We ran PBEsol on P substituting for As in Cu3AsS2Se2 (C2) (1 in 4) and found that its density of states within about 0.4 eV of the Fermi level is 0.285 states/eV per atom. When NbSiSb (P4/nmm) is calculated with r2SCAN+rVV10, the density of states within about 0.4 eV of the Fermi level is 0.198 states/eV per atom. We ran r2SCAN+SOC on tetragonal Y₄CS₃ (I4/mmm, #139) and found that its density of states within about 0.4 eV of the Fermi level is 0.290 states/eV per atom. When Ag substituting for Ir (site 2 of 2) in Mg2Ir3Zn3 (Amm2) (1 in 9) is calculated with BLYP, the density of states within about 0.4 eV of the Fermi level is 0.362 states/eV per atom. We ran r2SCAN+SOC on tetragonal Mo₃Si₄ (I4/mmm, #139) and found that its density of states within about 0.4 eV of the Fermi level is 0.249 states/eV per atom. When Ir_Co (site 2 of 3) in monoclinic LuCo₃ (C2/m, #12) (site fraction 1/27) is calculated with r²SCAN, the density of states within about 0.4 eV of the Fermi level is 0.817 states/eV per atom, the spin polarisation near the Fermi level is -56.37 %, the net spin moment of the cell is 37.12 μB and the largest spin moment on one atom is 1.848 μB. When Pt substituting for Zr (3-fold site) in hexagonal ZrO (P-62m) (5.56% Pt) is calculated with HSE03+SOC, the density of states within about 0.4 eV of the Fermi level is 0.108 states/eV per atom. We ran HSE06 on a neutral Al-on-Pd antisite in Ti2Pd2Au2InAl (P-4m2) (32-atom cell) and found that its density of states within about 0.4 eV of the Fermi level is 0.373 states/eV per atom. As measured, EuPt2 (Fd-3m) has an ordered moment of 7 μB (single crystal, for Eu, magnetization). When cubic EuPt₂ (Fd3̄m, #227) is calculated with PBEsol, the density of states within about 0.4 eV of the Fermi level is 2.706 states/eV per atom, the spin polarisation near the Fermi level is 78.91 % and the largest spin moment on one atom is 6.761 μB. We ran r²SCAN on Pb_Bi in tetragonal Sc₅SnBi₄ (I4/m, #87) (site fraction 1/12) and found that its density of states within about 0.4 eV of the Fermi level is 0.362 states/eV per atom. We ran r²SCAN on Mo_Ga in Cr₂GaC MAX phase (P6₃/mmc, #194) (site fraction 1/8) (remark: doubtful: the cells may be in different spin or electronic states, so their differences needn't come from the stated change) and found that its density of states within about 0.4 eV of the Fermi level is 0.788 states/eV per atom and its net spin moment of the cell is 29.15 μB. We ran PBEsol on tetragonal V₃W₂Al (P4/mmm, #123) (remark: doubtful: the average over energy may be far from the value at the Fermi level itself, and can even change the other way) and found that its density of states within about 0.4 eV of the Fermi level is 0.848 states/eV per atom.